Calculated properties

Compound, Space group, System, experiment, Theory, Remark, Result
InVC2, "P3m1, no. 156", [0001] axis strained uniaxially by -2%, -, PBE, -, unit-cell edge length a 3.523 Å; c-axis length 10.33 Å; ρ_calc 5.675 g cm⁻³; avg. NN distance r_NN 1.993 Å; shortest bond length from C to its first coordination sphere 1.829 Å; maximum first-shell bond length around carbon 2.206 Å
Tl2TeCl6, "Fm-3m, no. 225", +1.5% (001) biaxial strain, -, LDA, -, ρ_calc 5.372 g cm⁻³; avg. NN distance r_NN 2.712 Å; shortest bond length from Te to its first coordination sphere 2.500 Å; maximum first-shell bond length around tellurium 2.513 Å; strain component in the direction normal to (001) -1.745 %
bcc Fe, Im-3m, -1.2% uniaxial strain along [001], "unstrained Fe (Im-3m): ordered moment 2.18 μB (for Fe, spin moment, 3d plus 4s, neutron diffraction)", PBE, -, "near-Fermi-level density of states (DOS, window half-width ≈ 0.2 eV) 0.925 states/eV per atom; average v_F 4.221 10⁵ m/s; spin polarization near the Fermi level 45.23 %; largest atomic spin magnetic moment 2.124 Bohr magnetons"
WMoO6, "P4/n, no. 85", -, -, SevenNet-l3i5 (machine-learned potential), -, volume per atom 14.4 Å³ per atom
TiTaCo2, "P4/mmm, no. 123", -, -, SevenNet-0 (machine-learned potential), -, elastic tensor component C11 152.2 GPa; elastic tensor component C12 171.3 GPa; elastic tensor component C13 179.6 GPa; elastic tensor component C33 260.2 GPa; elastic tensor component C44 7.45 GPa
Mn2CuAuIn8, "P422, no. 89", -, -, PBEsol, -, "near-Fermi-level density of states (DOS, window half-width ≈ 0.4 eV) 0.541 states/eV per atom; spin polarization near the Fermi level 1.71 %; largest atomic spin magnetic moment 3.238 Bohr magnetons"
Hf3Nb5N8, "Fmm2, no. 42", -, -, PBEsol, -, formation energy -1.56 eV/atom
hexagonal La2O2S, "P-3m1, no. 164", +2.4% (10-10) biaxial strain, -, PBE, -, harmonic average of the effective mass of holes over crystal directions 1.354 m₀; total energy per atom referenced to zero strain 11.59 meV atom⁻¹; avg. in-plane stress (+ = tension) 3.693 GPa
B11 TiAg, -, -, -, TPSS, -, "near-Fermi-level density of states (DOS, window half-width ≈ 0.2 eV) 0.459 states/eV per atom; average v_F 4.012 10⁵ m/s"
α-LiFeO2-type LiInO2, -, -, -, LDA, -, harmonic average of the effective mass of holes over crystal directions 0.904 m₀
Zn2SSe, P-4m2, -2.4% biaxial strain in the (001) plane, -, PBEsol, -, static ε_r 9.5
ZnHgSSe, R3m, +0.5% biaxial strain in the (0001) plane, -, PET-OMAD-S+D3(BJ) (machine-learned potential), -, total energy per atom referenced to zero strain 0.389 meV atom⁻¹; avg. in-plane stress (+ = tension) 0.532 GPa
GeSnSTe, "P4/mmm, no. 123", -, -, LDA, -, formation energy -0.18 eV/atom
TiSnS4, "Imma, no. 74", in the TiSnSe4 lattice, -, PBEsol, -, avg. NN distance r_NN 2.488 Å; average S-site bond length (3 nearest neighbors) 2.542 Å
CdTe, "P6_422, no. 181", -, CdTe (F-43m): volume 34.01 Å³/atom (diffraction), PBEsol, -, volume per atom 30.4 Å³ per atom
Ca2Hg3Sn, R-3m, -, -, WC, -, calculated band gap 0.00 eV
MnCo7, P4/mmm, -, -, PBEsol, -, formation energy 0.06 eV/atom
wurtzite AlN, P63mc, "+1.6% uniaxial strain along [0001], other dimensions held", -, r²SCAN, -, lowest optical-branch frequency at the BZ center (negative for an imaginary mode) 247.2 cm⁻¹
SiGe, "Ama2, no. 40", "ε = +2% along [010], all other strain components zero", -, GFN1-xTB (tight binding), -, "total energy per atom referenced to zero strain 3.227 meV atom⁻¹; σ (uniaxial, tension positive) 2.218 GPa"
CrNiSe2, "P-3m1, no. 164", 7.5 GPa, -, PBEsol, -, calculated band gap 0.00 eV
Co4Al3Si, "R3, no. 146", "+1.6% (0001) biaxial strain, out-of-plane dimension fixed", -, PBE, -, magnetic moment per atom 0.23 μB per atom
Hf2PdCoSi4, "Pm, no. 6", 3 GPa, -, PBEsol, -, "near-Fermi-level density of states (DOS, window half-width ≈ 0.2 eV) 0.542 states/eV per atom"
In2NP, "R3m, no. 160", -1% (0001) biaxial strain, -, PBE, -, unit-cell edge length a 3.842 Å; c-axis length 38.78 Å; ρ_calc 5.520 g cm⁻³; avg. NN distance r_NN 2.310 Å; shortest bond length from N to its first coordination sphere 2.183 Å; maximum first-shell bond length around nitrogen 2.302 Å
Na2AgNbO4, P-6m2, -, -, MACE-MPA-0 (machine-learned potential), -, formation energy -1.63 eV/atom
Li2AgSn, "Fm-3m, no. 225", -, a = 6.565 Å (diffraction), LDA, -, unit-cell edge length a 6.307 Å; ρ_calc 6.367 g cm⁻³; avg. NN distance r_NN 2.731 Å
SnCl4, "C2/c, no. 15", -, -, HSE06, -, calculated band gap 3.53 eV
face-centered cubic Ba, -, -, "Ba (bcc (A2), Im-3m): Poisson's ratio 0.276; Ba (bcc, Im-3m): shear modulus 4.9 GPa, Young's modulus 12.4 GPa", PBEsol+D3(BJ), -, "near-Fermi-level density of states (DOS, window half-width ≈ 0.4 eV) 1.621 states/eV per atom; Voigt–Reuss–Hill shear modulus 5.82 GPa; isotropic Young's modulus in the Voigt–Reuss–Hill (VRH) scheme 14.15 GPa; energy relative to the body-centred cubic (bcc) structure 13.77 meV atom⁻¹; Hill-averaged Poisson ratio 0.216"
HfZr2O6, "Immm, no. 71", -, -, PBE, -, formation energy -3.42 eV/atom
CsCl-type RbI, -, -, "RbI (rock salt, Fm-3m): band gap 6.3 eV (mostly low-temperature values)", GW (G0W0 from PBEsol), -, calculated smallest direct gap 5.761 eV
MoWN2, "P3m1, no. 156", +1% (10-10) biaxial strain, -, PBEsol, -, "near-Fermi-level density of states (DOS, window half-width ≈ 0.4 eV) 0.467 states/eV per atom"
MgFe2B2, "I4/mmm, no. 139", -, -, PBEsol, not the ground state, magnetic moment per atom 0.46 μB per atom
RbBiO2, "R-3m, no. 166", -, -, PBE+D3(BJ), -, Debye temperature from elastic wave velocities 287.1 K